Crystal  Space group  Case  Functional  Remark  Result  measured
rhombohedral InGaAl2O6  R3  -  SevenNet-l3i5 (machine-learned potential)  without LO-TO splitting  highest-frequency Γ mode without LO–TO splitting 681 cm-1  -
CaFCl  P4/nmm  -  HSE06@PBE  -  theoretical electronic band gap 7.27 eV  -
ordered W$_{0.25}$Mo$_{0.75}$S$_{2}$  Imm2  under biaxial strain of -0.8% in the (010) plane  vdW-DF-cx  doubtful  effective mass of electrons 0.53 m_e  -
γ-P3N5  Imm2  -  DFT-PBEsol  without LO-TO splitting  highest-frequency Γ mode without LO–TO splitting 1165 cm-1  -
CaAl$_{2}$HfO$_{6}$  R32  -  r2SCAN+rVV10  -  directionally averaged hole effective mass (harmonic mean) 0.954 m_e  -
ordered W$_{0.5}$Mo$_{0.5}$S$_{2}$  P$\bar{6}$m2  under biaxial strain of +2% in the (0001) plane  PBE+D3(BJ)  -  energy difference ΔE with respect to the unstrained lattice 11.96 meV/atom; mean in-plane stress σ$_{∥}$ (positive = tensile) 5.506 GPa  -
ZrPtAs$_{2}$Cl$_{2}$  P2/m  at a pressure of 6 GPa  LAK  -  near-Fermi-level density of states (DOS, window half-width ≈ 0.2 eV) 0.293 states/eV per atom  -
Cd$_{2}$Zn$_{3}$S$_{4}$Se  R3m  -  DFT-PBEsol  -  lattice parameter a 3.932 Å; length of lattice vector c 49.19 Å; theoretical density 4.752 g cm⁻³; average nearest-neighbor distance 2.385 Å; shortest bond length from S to its first coordination sphere 2.315 Å; distance from S to its farthest first-shell neighbor 2.502 Å  -
Bi$_{2}$TiFeO$_{6}$  Amm2  -  DFT-r2SCAN  -  effective mass of electrons 0.55 m_e  -
AuInSi  I4mm  -  PET-OMat-S (machine-learned potential)  -  formation energy per atom 0.17 eV atom⁻¹  -
carbon dioxide  R32  -  PBEsol+D3(BJ)  -  formation energy per atom -0.94 eV atom⁻¹  -
Cs$_{2}$CdSe$_{2}$O$_{6}$  R$\bar{3}$m  -  DFT (LDA)  -  formation energy per atom -1.56 eV atom⁻¹  -
Mn$_{2}$TiO$_{5}$  Cmcm  -  PBE+U  -  maximum site-projected spin moment 3.890 μ_B  -
HfZr$_{5}$N$_{6}$  P$\bar{6}$m2  shear strain of +1.5% between the [0001] and [1$\bar{1}$00] directions  DFT-PBE  -  near-Fermi-level density of states (DOS, window half-width ≈ 0.4 eV) 0.262 states/eV per atom  -
ordered Sn$_{0.5}$Ge$_{0.25}$Si$_{0.25}$  C2/m  under biaxial strain of +1.5% in the (100) plane  PET-MAD-S 1.6 (machine-learned potential)  -  energy difference ΔE with respect to the unstrained lattice 4.767 meV/atom; mean in-plane stress σ$_{∥}$ (positive = tensile) 1.765 GPa  -
zinc-blende aluminium antimonide  -  in the GaSb lattice  WC  without LO-TO splitting  highest-frequency Γ mode without LO–TO splitting 323 cm-1  unstrained AlSb (F-43m): highest zone-centre phonon = 319 cm⁻¹ (infrared reststrahlen reflectivity)